| compound | space group | expt. | functional | remark | heat of formation [eV per atom] |
|---|---|---|---|---|---|
| IrAsTe | Pmn2<sub>1</sub> | - | r2SCAN | - | -0.5 |
| SrCO<sub>3</sub> | P2<sub>1</sub>/m | SrCO3 (Pnma): formation enthalpy -290.9 kcal/mol (298 K) | SevenNet-l3i5 (machine-learned potential) | - | -2.3 |
| YZnPS | R-3m | - | rVV10 | - | -1.2 |
| Bi<sub>4</sub>MgO<sub>8</sub> | P-1 | - | PBEsol | - | -1.3 |
| Ag<sub>8</sub>Rh | I4/mmm | - | vdW-DF-C09 | doubtful: it includes the strain energy of another functional's geometry | 0.1 |
| SrZnGa2Sn | Imm2 | - | PET-OMat-S (machine-learned potential) | - | -0.4 |
| Zn<sub>4</sub>La | Cmcm | formation enthalpy -162 kJ/mol (give or take 0.031, at 298 K, by solution calorimetry in tin) | MACE-MPA-0 (machine-learned potential) | - | -0.3 |
| RbCdSbBr6 | P312 | - | r2SCAN | - | -1.2 |